Compound  Symmetry  System  Method  Remark  Result  expt.
rhombohedral InGa<sub>6</sub>P<sub>7</sub>  R3m  -  DFT (r2SCAN)  -  volume 21.0 Å³/atom  -
orthorhombic NbW<sub>3</sub>  Immm  -  WC  doubtful: it includes the strain energy of another functional's geometry  energy relative to the Fm-3m structure 9.63 meV/atom  -
hexagonal AgCuCo<sub>2</sub>O<sub>4</sub>  P-6m2  -  DFT (r2SCAN)  -  energy of formation -1.06 eV/atom  -
2H β-gallium(II) selenide  -  (10-10) biaxial strain, ε = +1%  rVV10  -  volume 26.2 Å³/atom  unstrained GaSe (P63/mmc): volume = 24.24 Å³/atom (diffraction)
orthorhombic PtSi<sub>2</sub>  Pnnm  -  DFT-PBEsol  -  volume 15.8 Å³/atom  -
Sr2MgSb2  Cmc21  -  PET-MAD-S 1.6 (machine-learned potential)  -  bulk modulus 32 GPa  -
LuCuGe  P63mc  -  DFT-PBEsol  -  density of states within about 0.2 eV of the Fermi level 0.148 states/eV per atom; shear modulus (Hill average) 70.94 GPa; Young's modulus (Hill average) 174.4 GPa; elastic constant C11 213.6 GPa; elastic constant C12 78.60 GPa; elastic constant C13 63.10 GPa  -
trigonal ScGaAl<sub>2</sub>N<sub>4</sub>  P3m1  +1% [0001] uniaxial strain  DFT (r2SCAN)  -  lowest optical phonon at the zone centre (negative if imaginary) 113.2 cm⁻¹; mean lattice thermal conductivity at 300 K 73.27 W/(m K); lattice thermal conductivity across the c axis at 300 K 93.46 W/(m K); lattice thermal conductivity along the c axis at 300 K 32.87 W/(m K); mean lattice thermal conductivity at 300 K with a single isotope of each element 74.89 W/(m K)  -